BaP₂O₆ (barium metaphosphate) [P3̄1m] | r2SCAN+D4 | mean atomic volume: 11.7 Å³ per atom; vs expt.: BaP2O6 (P212121): volume 14.08 Å³/atom (diffraction)
ordered MgS₀.₅Te₀.₅ [P3m1] | WC | mean atomic volume: 27.5 Å³ per atom
Al₃NPAs [Imm2], 7.5 GPa | DFT (PBEsol) | mean atomic volume: 15.9 Å³ per atom
Cs₂SnHgCl₆ [R3̄] | PET-OMAD-S (machine-learned potential) | mean atomic volume: 31.0 Å³ per atom
TaW₃Mo₄ [Pmmm] | r2SCAN meta-GGA | mean atomic volume: 16.0 Å³ per atom
Bi₂STeCl₂ [P3m1], under uniaxial strain of -1% in the [0001] direction | PET-MAD-S 1.6+D3(BJ) (machine-learned potential) | mean atomic volume: 30.1 Å³ per atom
hafnium lead carbide MAX phase | PET-MAD-S 1.6 (machine-learned potential) | mean atomic volume: 17.9 Å³ per atom
Pt₂B [Pnnm] | SCAN+rVV10 | mean atomic volume: 12.7 Å³ per atom
ScTaTiFe3 [I4/mmm] | DFT (PBEsol) | mean atomic volume: 13.5 Å³ per atom
Sr₂Zn₂In₂GaSn₃ [C2] | r2SCAN+rVV10 | mean atomic volume: 25.5 Å³ per atom
Ba₃SeTe₂ [P3̄m1] | DFT (PBEsol) | mean atomic volume: 39.5 Å³ per atom
GaSb (gallium(III) antimonide) [P4₂/mnm] | MACE-MPA-0+D3(BJ) (machine-learned potential) | mean atomic volume: 30.6 Å³ per atom